Simulation summary

Crystal & Space group & Case & Functional & Remark & Result & experiment \\
\hline
tetragonal ordered Ge0.5Si0.5S2 & I-4 & uniaxial [110] strain of +1.2% & LAK & - & computed band gap 3.01 eV & - \\
high quartz (SiO2) & - & uniaxial [1-100] strain of -0.75% & r2SCAN+D3(BJ) & - & volume per atom 13.6 A^3/atom & unstrained SiO2 (P6222): volume 13.23 Å³/atom (diffraction) \\
fcc Co & - & AFM, alternating (001) planes & DFT-LDA & - & average DOS within approximately ±0.4 eV of the Fermi level 2.457 states/eV per atom; max. atomic spin moment ms 0.996 μ_B & Co (cubic close-packed (fcc), nanocrystalline, Fm-3m): ordered moment 1.8 μB (film, 21.6 nm, for Co, 300 K, SQUID magnetometry) \\
tetragonal Fe8Co7Ni & P4/mmm & - & DFT (PBE) & doubtful & average DOS within approximately ±0.4 eV of the Fermi level 0.806 states/eV per atom; spin polarization near the Fermi level -60.54 % & - \\
hexagonal CaAgAs & P-62m & +0.8% isotropic strain within the (0001) plane & PET-MAD-S 1.6 (machine-learned potential) & - & lowest q = 0 optical phonon frequency ν_opt (minus sign if imaginary) 69.93 cm-1 & - \\
orthorhombic CaVCrO4 & Imma & - & PET-OMat-S (machine-learned potential) & - & B0 149 GPa & - \\
tetragonal SrPbNb2O6 & P4/mmm & - & vdW-DF-cx & - & volume per atom 13.2 A^3/atom & - \\
alpha-Si3N4 & - & uniaxial [11-20] strain of -2.4% & GFN1-xTB (tight binding) & - & energy relative to the unstrained structure 5.005 meV per atom; uniaxial stress σ (positive in tension) -5.771 GPa & - \\
monoclinic ordered K0.5Li0.5HTe & Pm & uniaxial [001] strain of +0.8% & HSE06@PBE & - & computed band gap 3.12 eV & - \\
tetragonal Pb2HfRuO6 & P4/mmm & - & DFT (PBEsol) & - & enthalpy of formation -1.81 eV per atom & - \\
NbMo7N8 & P3m1 & - & MACE-MPA-0 (machine-learned potential) & - & Hill shear modulus 151.0 GPa; E_Hill 398.2 GPa; elastic stiffness constant C11 486.7 GPa; elastic stiffness constant C12 245.1 GPa; elastic stiffness constant C13 285.7 GPa; elastic stiffness constant C33 794.9 GPa & - \\
tetragonal WAs2 & I4/mmm & - & DFT (PBE) & - & volume per atom 18.8 A^3/atom & - \\